Compound, Symmetry, Theory, Bulk elastic modulus [GPa], measured
calcite-type FeCO₃, -, "r2SCAN0, Reuss's bound, as under hydrostatic pressure", 125, "bulk modulus = 123.7 GPa (siderite, adiabatic)"
InVO4, Cmcm, revPBE+D3, 77, bulk modulus = 69 GPa (CrVO4-type)
lacunar spinel V₄GaS₈, F-43m, SCAN, 80, "bulk modulus = 116.3 GPa (single crystal, 295 K, single-crystal synchrotron X-ray diffraction in a diamond anvil cell)"
orthorhombic ZrCaO₃, -, vdW-DF2, 145, bulk modulus = 154 GPa (high-pressure diffraction)
B1 RbCl, -, r2SCAN+D4, 17, "bulk modulus = 16.21 GPa (NaCl structure, 298 K, from single-crystal elastic constants)"
AlB2-type HfB₂, -, HSEsol, 270, "bulk modulus = 282 GPa (powder, radial X-ray diffraction under pressure)"
CsCl-type CsBr, -, r2SCAN0, 16, bulk modulus = 15.6 GPa (adiabatic)
dwornikite (NiSO₄·H₂O), -, DFT-PBEsol, 70, "bulk modulus = 60 GPa (monoclinic kieserite type (alpha), high-pressure crystallography)"